Calculated properties

## UPt3 in P63/mmc, (0001) surface, 9.9 Å film
r2SCAN meta-GGA results
remark: doubtful: the cell isn't fully relaxed
density of states N(E) averaged over approximately EF ± 0.2 eV: 0.848 states/eV per atom
spin polarization ratio near the Fermi energy: 73.19 %
maximum spin magnetic moment on a single atom: 1.968 μ_B

## RhPd₄Ni₄ in I4/mmm
r2SCAN meta-GGA results
total magnetic moment per atom: 0.68 μ_B/atom

## Li₂YScSe₄ in P2/m, lead-for-scandium substitution (PbSc), substituted fraction x = 1/4
DFT (PBEsol) results
substitution energy: 4.17 eV

## Ti₄AuSbN₂ in P6̄m2
HISS results
density of states N(E) averaged over approximately EF ± 0.4 eV: 0.507 states/eV per atom

## PdCoSb₄ in P2₁/c
DFT (PBEsol) results
ΔHf: -0.25 eV per atom

## (0001) YLuO₃ surface in R3̄, film thickness 5.0 Å
DFT (PBEsol) results
ionisation energy: 3.21 eV

## hexagonal MnCoGe in P63/mmc
GAM results
density of states N(E) averaged over approximately EF ± 0.4 eV: 0.672 states/eV per atom
spin polarization ratio near the Fermi energy: -35.49 %
maximum spin magnetic moment on a single atom: 3.501 μ_B
measured: ordered moment 2.4 μB (hexagonal Ni2In-type, for Mn, NMR)

## Ga₃NP₂ in Imm2, arsenic-for-phosphorus substitution (AsP), substituted fraction x = 1/10
HSE06 hybrid DFT results
calculated widest DOS gap near the Fermi level EF: 1.046 eV
calculated E_LUMO − E_HOMO: 1.046 eV

## HfPdZn4 in P4/mmm
PET-OMAD-S (machine-learned potential) results
Hill-averaged shear modulus GH: 36.36 GPa
isotropic Young's modulus in the Voigt–Reuss–Hill (VRH) scheme: 98.84 GPa
stiffness matrix element C11: 130.7 GPa
stiffness matrix element C12: 115.2 GPa
stiffness matrix element C13: 103.3 GPa
stiffness matrix element C33: 149.2 GPa

## B-Ta₂O₅ in C2/c, gallium-for-tantalum substitution (GaTa), 25% Ga doping
DFT-LDA results
calculated E_LUMO − E_HOMO: 0.082 eV

## (001) YNi₄Sn₆ surface in I4̄2m, film thickness 13.9 Å
r2SCAN+rVV10 results
density of states N(E) averaged over approximately EF ± 0.2 eV: 0.486 states/eV per atom

## LaPdAuGe₂, film, in (100) orientation,, ~9 Å thick, indexed on the ordered crystal's axes, outermost Au replaced by Ag
HSE06 hybrid DFT results
density of states N(E) averaged over approximately EF ± 0.2 eV: 0.450 states/eV per atom

## KNa₂P in Pmmn
PET-OMat-S (machine-learned potential) results
ΔHf: -0.30 eV per atom

## Ga₂AlP₃ in Cm, neutral gallium vacancy defect (VGa) (site 4 of 4), relative to the pure elements, supercell of 36 atoms
DFT (PBEsol) results
remark: doubtful
E_f: 4.52 eV

## Y₃ZnGa₂ in P4/mmm
HSE12s results
remark: doubtful
density of states N(E) averaged over approximately EF ± 0.2 eV: 0.415 states/eV per atom

## La₈AgGa₂ in C2/m
DFT (PBEsol) results
ΘD (elastic): 133.1 K